LiMnTe$_2$ [No. 33] by r2SCAN -> largest atomic moment 4.08 μB, magnetisation 0.38 T, size of the spin polarisation at Fermi level 100 %, lead of parallel spins over the best other order 22 meV per magnetic atom
LaMnGe$_2$ [No. 63] by r2SCAN -> largest atomic moment 3.72 μB, magnetisation 0.00 T, size of the spin polarisation at Fermi level 0.0 %, lead of parallel spins over the best other order -96 meV per magnetic atom
BaFe$_2$O$_3$ [No. 71] by r²SCAN+U -> largest atomic moment 3.28 μB, magnetisation 0.00 T, lead of parallel spins over the best other order -72 meV per magnetic atom
GdBO3 [Pnma] by r2SCAN -> largest atomic moment 6.79 μB, magnetisation 0.00 T, lead of parallel spins over the best other order -4 meV per magnetic atom; vs observed: GdBO3 (C2/c): saturation moment per atom 1.32 μB (powder, 2 K, magnetisation saturated in 9 T)
Ba$_2$NiO$_3$ [No. 63] by PBE+U -> largest atomic moment 1.56 μB, magnetisation 0.00 T, lead of parallel spins over the best other order -90 meV per magnetic atom
Cs2Cr2Cl3F3 [Cc] by r²SCAN+U+rVV10 -> largest atomic moment 3.07 μB, magnetisation 0.00 T, lead of parallel spins over the best other order -10.3 meV per magnetic atom
MnFeCoNi [No. 216] by r2SCAN -> largest atomic moment 3.61 μB, magnetisation 2.35 T, size of the spin polarisation at Fermi level 48 %, lead of parallel spins over the best other order 196.1 meV per magnetic atom; vs observed: MnFeCoNi (fcc, Fm-3m): saturation moment per atom 0.19 μB (as-cast, not at 0 K)
Cs$_2$MnO$_3$ [No. 74] by r²SCAN+U -> largest atomic moment 2.61 μB, magnetisation 0.00 T, lead of parallel spins over the best other order -72.9 meV per magnetic atom